At the r2SCAN level, In3AlN4 (Pm) shows a theoretical smallest direct gap of 0.742 eV.
According to r2SCAN, RbCdScN2 (P-4m2) (on the lattice of RbMgScN2) has a theoretical smallest direct gap of 1.798 eV.
At the LDA level, Rb2AgInCl6 double perovskite (Fm-3m) shows a theoretical smallest direct gap of 0.724 eV.
At the GW (G0W0 from PBE) level, Mg2SiO4 (I4/mmm) (at 10 GPa) shows a theoretical smallest direct gap of 7.013 eV. Experiment gives Mg2SiO4 (forsterite, Pnma) at ambient pressure a band gap of 8.7 eV (300 K, normal-incidence specular reflectance).
According to PBE0, HgCd2S2Se (P3m1) has a theoretical smallest direct gap of 1.632 eV.
According to PBE, beta-Si3N4 (at 4 GPa) has a theoretical smallest direct gap of 4.506 eV. In the lab, Si3N4 (c (cubic), Fd-3m) at ambient pressure shows a band gap of 4.8 eV.
According to PBEsol, rock-salt RbF has a theoretical smallest direct gap of 5.745 eV. Experimentally, it has a band gap of 10.3 eV (NaCl structure).
At the PBE0@PBE level, a two-dimensional structure of GeSb2Se2Te2 shows a theoretical smallest direct gap of 0.999 eV.
According to GW (G0W0 from PBE), SrAl2TiO6 (R32) has a theoretical smallest direct gap of 3.499 eV.
According to TPSS, Th2S3-type Ti2O3 (Pnma) (+3% biaxial strain in the (001) plane) has a theoretical smallest direct gap of 0.236 eV.
According to PBE, a two-dimensional structure of Al2SeS (on the lattice of Ga2SeS) has a theoretical smallest direct gap of 2.628 eV.
At the r2SCAN+rVV10 level, WMoO4 (Cm) (at 3 GPa) shows a theoretical smallest direct gap of 1.483 eV.
At the HSE06@PBE level, WS2 (P63/mmc) shows a theoretical smallest direct gap of 2.362 eV. In experiments on it, the smallest direct gap is 1.97 eV (roughly, as the A exciton's energy, at an unstated temperature, by spectroscopic ellipsometry, on exfoliated multilayer flakes).
According to PBE, Cs2PbSnCl6 (P4/mmm) has a theoretical smallest direct gap of 1.465 eV.
At the PBE level, ScAlGa6O12 (P1) (-0.75% biaxial strain in the (001) plane) shows a theoretical smallest direct gap of 2.772 eV.
At the PBE level, Ruddlesden–Popper Sr3Ti2O7 (I4/mmm) (+2% biaxial strain in the (001) plane) shows a theoretical smallest direct gap of 2.129 eV.